compound; symmetry; case; functional; result; experiment
tetragonal lanthanum hafnium rhodium germanide (La2HfRh4Ge3); P-4m2, No. 115; +2% biaxial strain in the (100) plane, other dimensions held; r2SCAN; "density of states within about 0.2 eV of the Fermi level 0.515 states/eV per atom; energy relative to the unstrained cell 13.31 meV/atom; mean in-plane stress, positive in tension 5.370 GPa"; -
hexagonal TiPtSn intermetallic; P63/mmc, No. 194; -; r2SCAN; density of states within about 0.2 eV of the Fermi level 0.780 states/eV per atom; -
hexagonal Ba4PdCuZn2 intermetallic; P-6m2, No. 187; -; rVV10; "density of states within about 0.2 eV of the Fermi level 0.905 states/eV per atom; shear modulus (Hill average) 7.01 GPa; Young's modulus (Hill average) 18.57 GPa; elastic constant C11 34.89 GPa; elastic constant C12 17.90 GPa; elastic constant C13 9.97 GPa"; -
rhombohedral Cr2Se3; -; -3% biaxial strain in the (0001) plane, other dimensions held; PBEsol; "density of states within about 0.2 eV of the Fermi level 0.393 states/eV per atom; spin polarisation near the Fermi level 41.16 %; largest spin moment on one atom 2.728 μB; energy relative to the unstrained cell 19.15 meV/atom; mean in-plane stress, positive in tension -4.803 GPa"; unstrained Cr2Se3 (R-3): ordered moment = 2.6 μB (for Cr, 6.5 K, quoted from the magnetic structure study of Adachi et al.)
monoclinic Ti2CuAl intermetallic; P21/m, No. 11; -; vdW-DF; density of states within about 0.2 eV of the Fermi level 0.755 states/eV per atom; -
tetragonal Sc2V2SiGe; I4mm, No. 107; -; r2SCAN; density of states within about 0.2 eV of the Fermi level 0.996 states/eV per atom; -
trigonal Al2B2P3Sb; P3m1, No. 156; on the lattice of Al2B2P3As; HSE06; density of states within about 0.2 eV of the Fermi level 0.178 states/eV per atom; -
orthorhombic MnFe5PtCo intermetallic; Amm2, No. 38; -; GAM; "density of states within about 0.2 eV of the Fermi level 0.662 states/eV per atom; spin polarisation near the Fermi level -56.34 %; largest spin moment on one atom 3.590 μB"; -
TiNi3SiGe; P-6m2; -; HSE06; density of states within about 0.2 eV of the Fermi level 0.377 states/eV per atom; -
Rh2Sn3Pb; Fmm2; -; HSE12; density of states within about 0.2 eV of the Fermi level 0.290 states/eV per atom; -
orthorhombic Ag9Li intermetallic; Pmmm, No. 47; -; HSE06; density of states within about 0.2 eV of the Fermi level 0.239 states/eV per atom; -
orthorhombic NdRu2CP; Cmcm, No. 63; -; r2SCAN; "density of states within about 0.2 eV of the Fermi level 0.450 states/eV per atom; spin polarisation near the Fermi level 16.32 %; largest spin moment on one atom 2.748 μB"; -